compound & space group & case & experiment & functional & volume [Å³ per atom] \\
\hline
orthorhombic Mg$_{2}$Cd$_{3}$ZnTe$_{6}$ & C222 & - & - & DFT (r2SCAN) & 33.5 \\
orthorhombic In$_{2}$AlSb$_{3}$ & Imm2 & - & - & DFT (PBE) & 34.5 \\
SnSi4Ge5 & Cm & +0.8% uniaxial strain along [001] & - & PET-OMAD-S (machine-learned potential) & 22.6 \\
MgLaScO4 & I4mm & - & - & DFT (PBE) & 12.7 \\
tetragonal Ba$_{2}$SrTi$_{3}$O$_{9}$ & P4mm & +1.6% (001) biaxial strain & - & DFT (PBEsol) & 12.6 \\
cubic ordered Hf$_{0.5}$Ti$_{0.5}$W$_{2}$ & F$\bar{4}$3m & - & - & PET-OMat-S (machine-learned potential) & 17.9 \\
monoclinic HfPtS$_{4}$ & P2/m & - & - & rev-vdW-DF2 & 20.1 \\
hexagonal LiGaGe & P6$_{3}$mc & +1% (0001) biaxial strain & unstrained LiGaGe (P63mc): volume 17.07 Å³/atom (diffraction) & DFT (PBEsol) & 17.5 \\
trigonal Fe$_{2}$Ni & P$\bar{3}$m1 & - & - & DFT (PBE) & 11.5 \\
4H-Ge & P63/mmc & +3% biaxial strain in the (0001) plane & unstrained Ge (Fd-3m): volume 22.64 Å³/atom (298 K, diffraction) & BLYP & 27.1 \\
orthorhombic SrCo$_{2}$Ge$_{2}$O$_{7}$ & Pmn2$_{1}$ & - & - & PBE+U & 14.7 \\
ZrO2 & Pbcn & - & ZrO2 (P21/c): volume 11.74 Å³/atom (diffraction) & DFT (r2SCAN) & 12.4 \\
famatinite (Cu$_{3}$SbS$_{4}$) & - & +0.75% (001) biaxial strain & unstrained Cu3SbS4 (I-42m): volume 19.55 Å³/atom (diffraction) & DFT-LDA & 18.7 \\
cubic CO$_{2}$ & Fd$\bar{3}$m & - & CO2 (Pa-3): volume 14.82 Å³/atom (150 K, diffraction) & DFT-LDA & 10.3 \\
trigonal LiSrLaNb$_{3}$O$_{9}$ & P3m1 & - & - & DFT (PBE) & 13.2 \\
trigonal InGa$_{2}$N$_{2}$As & P3m1 & -3% (11$\bar{2}$0) biaxial strain & - & PET-MAD-S 1.6 (machine-learned potential) & 15.7 \\